compound	space group	system	measured	theory	V/N [A^3/atom]
GeBi2Se2Te2	I-4m2, no. 119	-	-	PET-OMAD-S (machine-learned potential)	30.2
MnFeCo3Ni3	R-3m	+1.6% biaxial strain in the (0001) plane	-	GGA-PBEsol	10.9
SnGe	P6_3mc, no. 186	-	-	GFN1-xTB (tight binding)	28.3
Ge3BrI5	P3m1, no. 156	-	-	optB88-vdW	36.5
B2 CoAl	-	-	-	vdW-DF-cx	11.5
IrCo4Si10	I4/mmm, no. 139	-	-	GGA-PBE	13.3
Pb2HfSnO6	P4mm, no. 99	-	-	MACE-MPA-0 (machine-learned potential)	14.4
NaZnHF2	Pmmm, no. 47	-	-	LDA	10.3
SnSi4Ge5	I-4m2, no. 119	+0.5% axial strain in the [110] direction	-	PET-MAD-S 1.6 (machine-learned potential)	22.8
In2O2Te	I4/mmm, no. 139	-	-	GGA-PBEsol	17.4
GeHfO4	Cmmm, no. 65	-	GeHfO4 (I41/a): volume = 10.34 Å³/atom (diffraction)	WC	11.1
Sc2InGaO6	R3, no. 146	R3 configuration, 62% heteroatomic pairs	-	GGA-PBE	11.8
RbLiPb2Cl6	P4/mmm	at 3 GPa	-	GGA-PBE	32.6
YTaO4	P-4m2	at 9 GPa	YTaO4 (P2/c) at ambient pressure: volume = 12.21 Å³/atom (diffraction)	GGA-PBE	11.1
CsH2AsO4	P21/m	-0.5% uniaxial strain along [100]	unstrained CsH2AsO4 (Fdd2): volume = 15.72 Å³/atom (diffraction)	GGA-PBE	16.8
BVCSn	R3m	-	-	PBE+D3(BJ)	12.4